orthorhombic ordered Ta<sub>0.75</sub>Nb<sub>0.25</sub>W (No. 47) | PBEsol | formation energy -0.1 eV/atom
monoclinic La<sub>6</sub>As<sub>2</sub>SbBi<sub>3</sub> (No. 12) | r2SCAN | lattice constant a 20.00 Å | lattice constant b 4.577 Å | lattice constant c 9.195 Å | density 7.028 g/cm³ | mean distance to the nearest neighbour 3.181 Å | β of the conventional cell 103.5 °
Ca2CdSb2 (Pnma), (010) surface, 9.2 Å film | HSE06 | mean distance to the nearest neighbour 2.932 Å | distance between the film's outermost nuclei 7.517 Å | shortest distance between two atoms 2.785 Å
ferroelectric lithium metatantalate (No. 161), Rh incorporated on the Li sublattice, substituted fraction x = 1/8 | r2SCAN | calculated widest gap near the Fermi level 1.704 eV | calculated gap between filled and empty levels 1.704 eV; vs observed: undoped LiTaO3 (R3c): band gap 4.64 eV (optical absorption edge)
hexagonal IrAl<sub>3</sub> (No. 194), As incorporated on the Ir sublattice, doped with 5.56% arsenic | r2SCAN | lattice constant a 4.262 Å | lattice constant c 7.834 Å | mean distance from the doped site to its 11 nearest neighbours 2.850 Å | change in volume per atom 0.746 %
monoclinic Ca<sub>3</sub>MgMo<sub>4</sub>O<sub>16</sub> (No. 5) | TM (remark: doubtful: it includes the strain energy of another functional's geometry) | energy of mixing from MgMoO4 and CaMoO4 in the P2/c structure 41.40 meV/atom
B1 lead monoselenide | vdW-DF-cx | calculated widest gap near the Fermi level 0.443 eV | calculated gap between filled and empty levels 0.443 eV; vs observed: band gap 0.28 eV (300 K, direct)
monoclinic Mg<sub>3</sub>ZnCd<sub>2</sub>Se<sub>3</sub>Te<sub>3</sub> (No. 8) | PBEsol+D3 | mean electron effective mass 0.13 m_e
tetragonal FeZn<sub>2</sub> (No. 139), (110) surface plane, 9.1 Å thick film | r2SCAN | calculated band gap 0.0 eV
Mg2RhAl4Ge2 (C2/m), In substituting for Al, 1 in 16 | BLYP | density of states within about 0.4 eV of the Fermi level 0.258 states/eV per atom
cubic nickelous oxide | PBEsol (remark: not the ground state; doubtful) | spin polarisation near the Fermi level -20.26 %
L12 Ni3Sn (Pm-3m), Ta substituting for Sn, 1 in 8 | r2SCAN | density of states within about 0.4 eV of the Fermi level 0.595 states/eV per atom
α-elemental tin, substitutional Lu atom, doped with 12.5% lutetium | HSE06 | density of states within about 0.4 eV of the Fermi level 0.641 states/eV per atom
monoclinic PtGeSb (No. 14), (001) surface plane, 11.7 Å thick film | LDA (remark: doubtful: it includes the strain energy of another functional's geometry) | surface energy 1.2 J/m2
Lu2SnTe (I-42d) | r2SCAN | volume 39 Å³/atom
orthorhombic Ta<sub>3</sub>Al (No. 63) | HSE06 (remark: doubtful: it includes the strain energy of another functional's geometry) | formation energy -0.2 eV/atom; vs observed: Ta3Al (phase not stated): formation enthalpy -37.2 kJ/mol, or -0.0964 eV/atom (298 K, Knudsen effusion mass spectrometry)
trigonal Zn<sub>2</sub>Al<sub>3</sub> (No. 164), Ga incorporated on the Al sublattice (next to 6 Al and 6 Zn), substituted fraction x = 1/21 | MS-PBEl | density of states within about 0.4 eV of the Fermi level 0.341 states/eV per atom
hexagonal Ti<sub>2</sub>Si<sub>3</sub> (No. 194), Zr incorporated on the Ti sublattice, substituted fraction x = 1/16 | vdW-DF-C09 | density of states within about 0.4 eV of the Fermi level 0.547 states/eV per atom
tetragonal TiCo<sub>3</sub>Al<sub>2</sub> (No. 123) | r2SCAN (remark: doubtful: it includes the strain energy of another functional's geometry) | formation energy -0.5 eV/atom
trigonal Hf<sub>3</sub>Ta<sub>2</sub>S<sub>5</sub>Se<sub>5</sub> (No. 156) | optB88-vdW | density of states within about 0.4 eV of the Fermi level 0.323 states/eV per atom
SrMgAl4 (P6/mmm), (10-10) surface, 12.0 Å film | r2SCAN | mean distance to the nearest neighbour 2.791 Å | distance between the film's outermost nuclei 10.73 Å | shortest distance between two atoms 2.585 Å
tetragonal Mo<sub>2</sub>VO<sub>6</sub> (No. 136) | r2SCAN | density of states within about 0.4 eV of the Fermi level 0.400 states/eV per atom | spin polarisation near the Fermi level 27.37 % | largest spin moment on one atom 1.207 μB
BaPt<sub>2</sub>Zn<sub>4</sub>, (100)-oriented film, roughly 8 angstroms thick, using the ordered phase's crystallographic axes, outermost zinc atoms replaced by gallium | LDA | density of states within about 0.2 eV of the Fermi level 0.363 states/eV per atom
TaVO5 (Pnma), In substituting for V, 1 in 4 | LAK | net spin moment of the cell 2 μB | largest spin moment on one atom 0.590 μB
PbSeO4 (P21/c), (001) surface, 7.0 Å film | r²SCAN+rVV10 | ionization energy 7.8 eV
tetragonal La<sub>2</sub>PdAu<sub>3</sub>Ge<sub>4</sub> (No. 99), In incorporated on the Au sublattice (5-fold site), substituted fraction x = 1/12 | PET-MAD-S 1.6 (machine-learned potential) | substitution energy 0.9 eV
tetragonal zinc orthosilicate (No. 121) | HLE17 | calculated smallest direct gap 4.762 eV; vs observed: Zn2SiO4 (willemite, R-3): band gap 5.4 eV
orthorhombic Hg<sub>2</sub>Zn<sub>3</sub>Se<sub>4</sub>Te (No. 44), (010) surface plane, 6.3 Å thick film | GAM (remark: doubtful: it includes the strain energy of another functional's geometry) | surface energy 0.2 J/m2
tetragonal ordered Mg<sub>0.5</sub>Zn<sub>0.5</sub>S (No. 122), (110) surface plane, 5.9 Å thick film | r²SCAN+D4 | ionization energy 6.3 eV
orthorhombic MgHf<sub>2</sub>In<sub>3</sub> (No. 65), (100) surface plane, 6.2 Å thick film | HSE06 | work function 4.1 eV
TiWB2 (Pmc21), (010) surface, 9.0 Å film | r²SCAN+SOC | work function 4.5 eV
tetragonal TiNbMnRu (No. 99) | r2SCAN | lattice constant a 3.062 Å | lattice constant c 6.129 Å | density 8.577 g/cm³ | mean distance to the nearest neighbour 2.630 Å | shortest distance between two atoms 2.619 Å